First-principles data

Task: estimate the hybrid DFT (HSE06) result for Sr3FeSb2O9 (#12).
Answer: largest magnitude of the magnetisation integrated over one Fe-centred atomic sphere 3.38 μB

Task: estimate the hybrid DFT (HSE06) result for Sc7AsS5 (#63).
Answer: largest magnitude of the magnetisation integrated over one Sc-centred atomic sphere 0.11 μB

Task: estimate the hybrid DFT (HSE06) result for AcCrO3 (#221).
Answer: largest magnitude of the magnetisation integrated over one Cr-centred atomic sphere 2.39 μB

Task: estimate the hybrid DFT (HSE06) result for NaCeO2 (I41/amd).
Answer: largest magnitude of the magnetisation integrated over one Ce-centred atomic sphere 0.94 μB
When NaCeO2 (I41/amd) is measured, the ordered moment is 0.57 μB (for Ce, 1.5 K, neutron powder diffraction).

Q: What does hybrid DFT (HSE06) give for Sc2Te (#71)?
A: The largest magnitude of the magnetisation integrated over one Sc-centred atomic sphere is 0.32 μB.

Task: estimate the hybrid DFT (HSE06) result for Mn2O3F (#5).
Answer: largest magnitude of the magnetisation integrated over one Mn-centred atomic sphere 3.35 μB

Q: What does hybrid DFT (HSE06) give for perovskite GdVO3?
A: The largest magnitude of the magnetisation integrated over one Gd-centred atomic sphere is 6.86 μB and the largest magnitude of the magnetisation integrated over one V-centred atomic sphere is 1.52 μB.

Q: What does hybrid DFT (HSE06) give for RbCuRhCl6 (#5)?
A: The largest magnitude of the magnetisation integrated over one Cu-centred atomic sphere is 0.69 μB.

Q: What does hybrid DFT (HSE06) give for Na3PdIn2O6 (#12)?
A: The largest magnitude of the magnetisation integrated over one Pd-centred atomic sphere is 0.56 μB and the largest magnitude of the magnetisation integrated over one O-centred atomic sphere is 0.10 μB.

Q: What does hybrid DFT (HSE06) give for CuCr2O5 (#15)?
A: The largest magnitude of the magnetisation integrated over one Cr-centred atomic sphere is 1.75 μB, the largest magnitude of the magnetisation integrated over one Cu-centred atomic sphere is 0.68 μB and the largest magnitude of the magnetisation integrated over one O-centred atomic sphere is 0.27 μB.

Q: What does hybrid DFT (HSE06) give for Li2TiV2O6 (P-1)?
A: The largest magnitude of the magnetisation integrated over one V-centred atomic sphere is 1.49 μB.

Q: What does hybrid DFT (HSE06) give for K2YbHgF6 (#5)?
A: The largest magnitude of the magnetisation integrated over one Yb-centred atomic sphere is 0.98 μB and the largest magnitude of the magnetisation integrated over one Hg-centred atomic sphere is 0.28 μB.

Q: What does hybrid DFT (HSE06) give for CaCo(AsO4)(OH) (#19)?
A: The largest magnitude of the magnetisation integrated over one Co-centred atomic sphere is 2.57 μB.

Q: What does hybrid DFT (HSE06) give for Rb2SrMnI6 (#148)?
A: The largest magnitude of the magnetisation integrated over one Mn-centred atomic sphere is 4.63 μB.

Task: estimate the hybrid DFT (HSE06) result for Li3Ni2RuO6 (#12).
Answer: largest magnitude of the magnetisation integrated over one Ru-centred atomic sphere 1.71 μB and largest magnitude of the magnetisation integrated over one Ni-centred atomic sphere 1.66 μB

Q: What does hybrid DFT (HSE06) give for MoS2Br12 (C2/m)?
A: The largest magnitude of the magnetisation integrated over one Mo-centred atomic sphere is 1.48 μB.

Q: What does hybrid DFT (HSE06) give for V3O3(PO4) (#160)?
A: The largest magnitude of the magnetisation integrated over one V-centred atomic sphere is 1.52 μB.

Q: What does hybrid DFT (HSE06) give for K2FeP2O7 (#113)?
A: The largest magnitude of the magnetisation integrated over one Fe-centred atomic sphere is 3.39 μB.

Task: estimate the hybrid DFT (HSE06) result for Sr2LaCu2GaO7 (Ima2).
Answer: largest magnitude of the magnetisation integrated over one Cu-centred atomic sphere 0.68 μB

Task: estimate the hybrid DFT (HSE06) result for KNiRhF5 (#74).
Answer: largest magnitude of the magnetisation integrated over one Ni-centred atomic sphere 1.75 μB and largest magnitude of the magnetisation integrated over one Rh-centred atomic sphere 0.29 μB

Task: estimate the hybrid DFT (HSE06) result for CuS2O7 (#2).
Answer: largest magnitude of the magnetisation integrated over one Cu-centred atomic sphere 0.82 μB

Q: What does hybrid DFT (HSE06) give for Er2CuGe4O12 (P-1) (remark: 4f moments left out)?
A: The largest magnitude of the magnetisation integrated over one Cu-centred atomic sphere is 0.77 μB.

Task: estimate the hybrid DFT (HSE06) result for V(SO4)2 (#1).
Answer: largest magnitude of the magnetisation integrated over one V-centred atomic sphere 0.82 μB

Task: estimate the hybrid DFT (HSE06) result for MnGeTeO6 (P312).
Answer: largest magnitude of the magnetisation integrated over one Mn-centred atomic sphere 4.37 μB

Q: What does hybrid DFT (HSE06) give for CoICl (#33)?
A: The largest magnitude of the magnetisation integrated over one Co-centred atomic sphere is 2.56 μB.

Q: What does hybrid DFT (HSE06) give for LiFeGeO4 (#74)?
A: The largest magnitude of the magnetisation integrated over one Fe-centred atomic sphere is 4.05 μB and the largest magnitude of the magnetisation integrated over one O-centred atomic sphere is 0.20 μB.

Q: What does hybrid DFT (HSE06) give for Rb2CaFeF6 (#139)?
A: The largest magnitude of the magnetisation integrated over one Fe-centred atomic sphere is 3.46 μB.

Q: What does hybrid DFT (HSE06) give for Tl2InUI6 (#146)?
A: The largest magnitude of the magnetisation integrated over one U-centred atomic sphere is 2.86 μB.

Q: What does hybrid DFT (HSE06) give for Sr3Mn2UO9 (#164)?
A: The largest magnitude of the magnetisation integrated over one Mn-centred atomic sphere is 3.50 μB and the largest magnitude of the magnetisation integrated over one U-centred atomic sphere is 0.15 μB.

Q: What does hybrid DFT (HSE06) give for TlWH2Cl8 (#2)?
A: The largest magnitude of the magnetisation integrated over one W-centred atomic sphere is 0.59 μB.

Task: estimate the hybrid DFT (HSE06) result for Cs2RhCl2F4 (#139).
Answer: largest magnitude of the magnetisation integrated over one Rh-centred atomic sphere 0.64 μB

Task: estimate the hybrid DFT (HSE06) result for CdCrF6 (#148).
Answer: largest magnitude of the magnetisation integrated over one Cr-centred atomic sphere 1.64 μB